First-principles data

With r2SCAN+rVV10, we obtain for tetragonal lutetium oxybromide (P4/nmm) a volume of 19.4 Å3/atom. Measurements on it find a volume of 19.73 Å³/atom (293 K, diffraction).

Calculations on YThH4 (P4/mmm) with r2SCAN+rVV10 yield a volume of 12.6 Å3/atom.

With r²SCAN, we obtain for perovskite lanthanum indate a volume of 14.1 Å3/atom. Experiment gives it a volume of 13.97 Å³/atom (295 K, diffraction).

With rev-vdW-DF2, we obtain for rhombohedral Sm<sub>2</sub>SiI<sub>2</sub> (R-3m) a volume of 33.3 Å3/atom.

With r2SCAN+rVV10, we obtain for tetragonal Ru<sub>3</sub>NaCsAs<sub>3</sub> (P4mm) a volume of 22.2 Å3/atom.

Calculations on tetragonal ZrHfSb (I4/mmm) with r²SCAN yield a volume of 22.3 Å3/atom.

Calculations on monoclinic PbRh<sub>3</sub>Ge<sub>2</sub> (P2<sub>1</sub>/c) with GGA-PBEsol yield a volume of 16.4 Å3/atom.

Calculations on orthorhombic boron thiophosphate (I222) with r2SCAN+rVV10 yield a volume of 21.7 Å3/atom. Measurements on it find a volume of 22.15 Å³/atom (diffraction).

Calculations on orthorhombic Pt<sub>5</sub>CaSr<sub>3</sub>Ba (Cmcm) with r2SCAN+rVV10 yield a volume of 25.9 Å3/atom.

Calculations on Pt3Cu (Cmmm) with r²SCAN yield a volume of 14.5 Å3/atom.

With r²SCAN, we obtain for tetragonal LaPb<sub>2</sub>F<sub>7</sub> (I4/m) (no spin) a volume of 15.6 Å3/atom.

With r²SCAN, we obtain for rhombohedral RhTlSe<sub>2</sub> (R-3m) a volume of 22.8 Å3/atom.

With r²SCAN, we obtain for tetragonal Fe<sub>2</sub>PrBaSi<sub>6</sub> (P4mm) (no spin) a volume of 17.5 Å3/atom.

With r2SCAN+rVV10, we obtain for trigonal CdHg<sub>2</sub>Cl<sub>6</sub> (P-31m) a volume of 25.1 Å3/atom.

With r²SCAN, we obtain for wurtzite-derived WZn<sub>3</sub>N<sub>4</sub> a volume of 12.2 Å3/atom.

Calculations on rhombohedral Ca<sub>3</sub>O<sub>5</sub>H<sub>4</sub> (R-3m) with vdW-DF-cx yield a volume of 11.0 Å3/atom.